{"formula": "SiBiTe3", "sg": "R-3", "xc": "r2SCAN+D3(BJ)", "formation energy per atom [eV per atom]": -0.22}
{"formula": "CsLuCdS3", "sg": "Cmcm", "xc": "PBEsol", "remark": "doubtful", "conduction-band effective mass [mₑ]": 0.55}
{"formula": "BaIrSiO6", "sg": "P312", "case": "strained +2.25% in shear between [0001] and [11-20]", "xc": "v2-sregTM", "electronic density of states near the Fermi level (within about 0.2 eV) [states/eV per atom]": 0.342, "spin polarisation in the vicinity of the Fermi level [%]": 43.45, "max. atomic spin moment ms [μ_B]": 1.361}
{"formula": "La2Ni2SnSiAs2", "sg": "P4mm", "case": "biaxial ε∥ = -0.5%, (001) plane", "xc": "HSE06", "atomic volume [Å^3/atom]": 21.4}
{"formula": "HfTi2C", "sg": "Cmmm", "xc": "PET-OMat-S (machine-learned potential)", "bulk modulus B0 [GPa]": 124}
{"formula": "TaNi3Ge2", "sg": "P63/mmc", "xc": "OFR2", "electronic density of states near the Fermi level (within about 0.4 eV) [states/eV per atom]": 0.581}
{"formula": "WAsS5", "sg": "C2/c", "xc": "r2SCAN", "formation energy per atom [eV per atom]": -0.18}
{"formula": "ZrSe3", "sg": "P21/m", "case": "+3% biaxial strain in the (001) plane", "xc": "GFN1-xTB (tight binding)", "atomic volume [Å^3/atom]": 22.8, "measured": "unstrained ZrSe3 (P21/m): volume = 23.74 Å³/atom (diffraction)"}
{"formula": "Sc2Co3Ga", "sg": "R-3m", "xc": "optB86b-vdW", "electronic density of states near the Fermi level (within about 0.2 eV) [states/eV per atom]": 1.189}
{"formula": "LiBa4TaNb2O12", "sg": "I4/mmm", "xc": "r2SCAN", "formation energy per atom [eV per atom]": -3.19}
{"formula": "HfZrSeO5", "sg": "Pm", "case": "uniaxially strained by -1.5% along [010], zero transverse strain", "xc": "r2SCAN+D3(BJ)", "theoretical Eg [eV]": 1.01}
{"formula": "BaCa2Cu2Si2", "sg": "R-3m", "xc": "r2SCAN", "atomic volume [Å^3/atom]": 26.7}
{"formula": "MnRuSi4", "sg": "P4/mmm", "case": "at the lattice parameters of MnFeSi4", "xc": "EV93", "electronic density of states near the Fermi level (within about 0.2 eV) [states/eV per atom]": 0.479}
{"formula": "RuCo3Ni3", "sg": "R3m", "xc": "r2SCAN", "electronic density of states near the Fermi level (within about 0.2 eV) [states/eV per atom]": 1.123, "spin polarisation in the vicinity of the Fermi level [%]": -54.83, "max. atomic spin moment ms [μ_B]": 1.999}
{"formula": "Ti2V2CN3", "sg": "Cmmm", "case": "+1.2% [001] uniaxial strain", "xc": "r2SCAN", "electronic density of states near the Fermi level (within about 0.2 eV) [states/eV per atom]": 0.491, "energy relative to the unstrained structure [meV/atom]": 1.781, "uniaxial stress σ (positive in tension) [GPa]": 5.757}
{"formula": "NbCoAl5", "sg": "P4/mmm", "xc": "PET-OMat-S (machine-learned potential)", "stiffness matrix element C44 [GPa]": 70.37, "isotropic Poisson ratio (VRH)": 0.250, "longitudinal sound velocity vl (polycrystalline) [km s⁻¹]": 6.739, "shear sound speed (polycrystalline) [km s⁻¹]": 3.893, "ΘD (elastic) [K]": 515.9}
{"formula": "Cs2RuF6", "sg": "Fm-3m", "xc": "SevenNet-0 (machine-learned potential)", "atomic volume [Å^3/atom]": 21.4}
{"formula": "NbVReMoB4", "sg": "Amm2", "xc": "rMS-RPBEl", "theoretical Eg [eV]": 0.00}
{"formula": "Ru3Co4Sn2", "sg": "P-3m1", "xc": "r2SCAN", "remark": "not the ground state; doubtful: it includes the strain energy of another functional's geometry", "formation energy per atom [eV per atom]": 0.31}
{"formula": "Sc4IrNi2Zn", "sg": "R-3m", "xc": "r2SCAN", "formation energy per atom [eV per atom]": -0.65}
{"formula": "ZnAl2O4 spinel", "sg": "Fd-3m", "case": "+1% uniaxial strain along [110], other dimensions held", "xc": "PBEsol", "energy relative to the unstrained structure [meV/atom]": 0.914, "uniaxial stress σ (positive in tension) [GPa]": 3.550}
{"formula": "TiP", "sg": "Fm-3m", "case": "on the lattice of ScP", "xc": "HSE06", "electronic density of states near the Fermi level (within about 0.2 eV) [states/eV per atom]": 0.656, "⟨vF⟩ [10⁵ m/s]": 5.974}
{"formula": "Ti5Al11", "sg": "P4mm", "case": "uniaxially strained by +3.6% along [110], zero transverse strain", "xc": "r2SCAN", "average distance from each atom to its closest neighbor [Å]": 2.761, "minimum distance from Ti to its nearest neighbors [Å]": 2.754, "distance from Ti to its farthest first-shell neighbor [Å]": 2.955}
{"formula": "CdNi2", "sg": "Pnma", "xc": "MACE-MPA-0 (machine-learned potential)", "ΘD (elastic) [K]": 314.7}